How well do first-principles methods describe Li2CrF6 (P21/c)?

### Volume
| source | value | notes |
|---|---|---|
| r2SCAN+U | 10.2 Å³/atom | calculated |
| experiment | 10.38 Å³/atom | diffraction |